Calculated properties

formula & space group & system & method & remark & ω$_{max}$(Γ) [1/cm] & measured \\
\hline
ordered AlSe$_{0.5}$S$_{0.5}$ & P$\bar{6}$m2 & - & PET-OMAD-S+D3(BJ) (machine-learned potential) & without LO-TO splitting & 469 & - \\
hcp Ru & P63/mmc & +3% biaxial strain in the (10-10) plane & GFN1-xTB (tight binding) & without LO-TO splitting & 141 & - \\
FeSi-type RuSi & P2$_{1}$3 & +1% (001) biaxial strain & DFT (PBEsol) & without LO-TO splitting & 444 & - \\
InCu$_{7}$O$_{4}$ & P2/m & - & SevenNet-0+D3(BJ) (machine-learned potential) & doubtful: it relaxed to a cell whose proportions differ from the given one's by over 8%; without LO-TO splitting & 727 & - \\
ordered Cd$_{0.5}$Zn$_{0.5}$S & P3m1 & - & DFT (PBEsol) & without LO-TO splitting & 326 & - \\
Hf3Zr & Pmm2 & -1.2% biaxial strain in the (010) plane & DFT (PBEsol) & without LO-TO splitting & 171 & - \\
HfSSe & P3m1 & -3.6% (0001) biaxial strain & MACE-MPA-0+D3(BJ) (machine-learned potential) & without LO-TO splitting & 332 & - \\
ordered Ca$_{0.5}$Ba$_{0.5}$TiO$_{3}$ & P4mm & - & DFT (PBEsol) & without LO-TO splitting & 805 & - \\
Na$_{2}$LiClBr$_{2}$ & P3m1 & - & PET-MAD-S 1.6 (machine-learned potential) & without LO-TO splitting & 299 & - \\
rutile PbO$_{2}$ & - & - & WC & without LO-TO splitting & 589 & highest zone-centre phonon = 653 cm⁻¹ (Raman) \\
WVO$_{4}$ & P2$_{1}$/c & FM & vdW-DF-cx & doubtful; without LO-TO splitting & 752 & - \\
rhombohedral LaAlO$_{3}$ & R$\bar{3}$c & - & DFT (PBEsol) & without LO-TO splitting & 755 & - \\
HfZr2NbS8 & Pmm2 & - & DFT (PBE) & without LO-TO splitting & 376 & - \\
ordered LiTa$_{0.5}$Nb$_{0.5}$O$_{3}$ & R$\bar{3}$ & +3% (0001) biaxial strain & MACE-MPA-0 (machine-learned potential) & without LO-TO splitting & 869 & - \\
WS$_{3}$ & Pm$\bar{3}$m & +4.5% (001) biaxial strain & r2SCAN meta-GGA & without LO-TO splitting & 361 & - \\
2H-SnS$_{2}$ & - & +0.5% (0001) biaxial strain & MACE-MPA-0+D3(BJ) (machine-learned potential) & without LO-TO splitting & 316 & unstrained SnS2 (P-3m1): highest zone-centre phonon = 339 cm⁻¹ (single crystal, room-temperature far-infrared reflectivity) \\
PdPtSi$_{2}$ & P2$_{1}$/m & - & PET-OMat-S (machine-learned potential) & without LO-TO splitting & 386 & - \\
ordered Si$_{0.5}$Ge$_{0.25}$Sn$_{0.25}$ & Pm & - & DFT (PBE) & without LO-TO splitting & 438 & - \\
alpha-HgI$_{2}$ & - & -1.2% (001) biaxial strain & PBE+D3(BJ) & without LO-TO splitting & 134 & unstrained HgI2 (red, P42/nmc): highest zone-centre phonon = 144 cm⁻¹ (single crystal, B1g mode; some weaker modes not observed, Raman) \\
InAl$_{2}$N$_{3}$ & I$\bar{4}$m2 & - & PET-MAD-S 1.6 (machine-learned potential) & without LO-TO splitting & 753 & - \\
TiWAl$_{6}$ & P4/mmm & - & DFT (PBEsol) & without LO-TO splitting & 374 & - \\
Ge$_{3}$SnTi$_{2}$O$_{9}$ & P4/mmm & - & MACE-MPA-0 (machine-learned potential) & without LO-TO splitting & 840 & - \\
ordered CdS$_{0.25}$Se$_{0.25}$Te$_{0.5}$ & Pm & at 4 GPa & DFT (PBEsol) & without LO-TO splitting & 288 & - \\
ZnHF & F$\bar{4}$3m & - & PET-OMat-S (machine-learned potential) & without LO-TO splitting & 643 & - \\
BaSrTi2O6 & P4/mmm & +1.5% uniaxial strain along [001] & rigid-ion Morse (force field) & without LO-TO splitting & 694 & - \\
hcp Fe & - & +1.5% (0001) biaxial strain & optB88-vdW & without LO-TO splitting & 380 & - \\
ordered CdTe$_{0.25}$Se$_{0.75}$ & P$\bar{4}$3m & at the lattice parameters of Hg$_{4}$TeSe$_{3}$ & PET-OMat-S (machine-learned potential) & without LO-TO splitting & 154 & - \\
Sc$_{2}$InAl$_{3}$Cu$_{3}$O$_{12}$ & Cm & - & SevenNet-0 (machine-learned potential) & without LO-TO splitting & 654 & - \\
romarchite (SnO) & - & - & PBE+D3(BJ) & without LO-TO splitting & 450 & - \\
ordered Hg$_{0.5}$Zn$_{0.5}$S$_{0.75}$Se$_{0.25}$ & P3m1 & - & Stillinger-Weber (force field) & without LO-TO splitting & 447 & - \\
LaCu3Sn2 & P6/mmm & - & PET-OMat-S (machine-learned potential) & without LO-TO splitting & 213 & - \\
ordered Si$_{0.5}$Ge$_{0.5}$ & P3m1 & - & PET-OMAD-S (machine-learned potential) & without LO-TO splitting & 460 & Si0.5Ge0.5 (diamond-type random alloy, Fd-3m): highest zone-centre phonon = 490 cm⁻¹ (film, 300 K, Raman scattering) \\